{"formula": "Mo2S3Se", "sg": "P3m1", "xc": "PBE+D3(BJ)", "lattice constant a [Å]": 3.179, "lattice constant c [Å]": 12.22, "density [g/cm³]": 5.700, "mean distance to the nearest neighbour [Å]": 2.421}
{"formula": "MnCo", "sg": "No. 166", "case": "uniaxial strain ∥ [11-20]: -2%", "xc": "MEAM (force field)", "energy relative to the unstrained cell [meV/atom]": 2.755, "uniaxial stress, positive in tension [GPa]": -3.927}
{"formula": "AgCuSe (copper silver selenide)", "sg": "No. 63", "xc": "PBEsol", "formation energy [eV/atom]": 0.0}
{"formula": "WC-type molybdenum phosphide", "case": "pressurized to 2.5 GPa", "xc": "PBEsol", "volume [Å³/atom]": 14, "measured": "MoP (P-6m2) at ambient pressure: volume = 14.35 Å³/atom (diffraction)"}
{"formula": "anatase TiO2", "sg": "I41/amd", "case": "-2.25% uniaxial strain along [001]", "xc": "Buckingham (force field)", "remark": "without LO-TO splitting", "highest zone-center phonon [cm-1]": 819, "measured": "unstrained TiO2 (anatase, I41/amd): highest zone-centre phonon = 639 cm⁻¹ (powder, Raman)"}
{"formula": "TaWSe4", "case": "freestanding sheet, +2.4% uniaxial strain along the shortest lattice vector", "xc": "PBE", "work function [eV]": 5.3}
{"formula": "TiAsCl", "sg": "P3m1", "xc": "PBE+D3(BJ)", "remark": "doubtful", "mean electronic relative permittivity": 19.37}
{"formula": "WMoS2Te2", "case": "sheet, +2.4% biaxial strain in its plane", "xc": "PBEsol", "electron effective mass [m_e]": 0.42}
{"formula": "LiSbO2", "sg": "No. 51", "case": "+1% equibiaxial strain in (001)", "xc": "PBE", "volume [Å³/atom]": 14}
{"formula": "Pb2TiSnO6", "sg": "No. 99", "xc": "PBEsol", "calculated smallest direct gap [eV]": 2.032}
{"formula": "α-nickel(II) sulfide", "sg": "No. 194", "xc": "PBE", "density of states within about 0.2 eV of the Fermi level [states/eV per atom]": 0.618, "mean Fermi velocity [10⁵ m/s]": 3.583}
{"formula": "Pt4GeSi", "sg": "No. 12", "xc": "MACE-MPA-0 (machine-learned potential)", "formation energy [eV/atom]": -0.4}
{"formula": "L12 Pd3Fe", "sg": "No. 221", "case": "+2.4% (001) biaxial strain, out-of-plane dimension fixed", "xc": "PBE", "mean distance to the nearest neighbour [Å]": 2.783, "shortest distance from Fe to its first shell of neighbours [Å]": 2.783, "longest distance from Fe to its first shell of neighbours [Å]": 2.815}
{"formula": "Sn5MgO6", "sg": "P4mm", "xc": "HSE06@PBE", "calculated smallest direct gap [eV]": 1.987}
{"formula": "SnGe7", "sg": "No. 146", "case": "+2.4% equibiaxial strain in (0001)", "xc": "SCAN", "calculated band gap [eV]": 0.0, "measured": "SnGe7 (alloy, Fd-3m): band gap = 0.46 eV (film, 295 K, photoluminescence peak)"}
{"formula": "Ga2BAsSb2", "sg": "No. 119", "xc": "PET-MAD-S 1.6 (machine-learned potential)", "remark": "without LO-TO splitting", "highest zone-center phonon [cm-1]": 386}
{"formula": "NaFeSe2", "sg": "C2221", "xc": "HSEsol", "calculated band gap [eV]": 1.8}
{"formula": "SnF2 (stannous fluoride)", "sg": "No. 92", "case": "uniaxial strain ∥ [100]: +0.8%", "xc": "PET-OMat-S (machine-learned potential)", "lowest optical phonon at the zone centre (negative if imaginary) [cm⁻¹]": 33.16}
{"formula": "CdCl2 (cadmium chloride)", "sg": "No. 166", "xc": "LDA", "volume [Å³/atom]": 23, "measured": "volume = 24.94 Å³/atom (diffraction)"}
{"formula": "Zr7Co6", "sg": "R-3m", "xc": "RPBE", "density of states within about 0.4 eV of the Fermi level [states/eV per atom]": 1.105}
{"formula": "YAlN2", "sg": "No. 160", "xc": "PBE", "formation energy [eV/atom]": -1.2}
{"formula": "Al2TaNbN4O2", "sg": "No. 1", "case": "-1% equibiaxial strain in (001)", "xc": "SevenNet-l3i5+D3(BJ) (machine-learned potential)", "energy relative to the unstrained cell [meV/atom]": 1.345, "mean in-plane stress, positive in tension [GPa]": -1.286}
{"formula": "Ga2Al5As7", "sg": "No. 5", "case": "+3% equibiaxial strain in (100)", "xc": "PET-OMat-S+D3(BJ) (machine-learned potential)", "volume [Å³/atom]": 24}
{"formula": "Y2PCl3", "sg": "No. 123", "xc": "MACE-MPA-0 (machine-learned potential)", "volume [Å³/atom]": 28}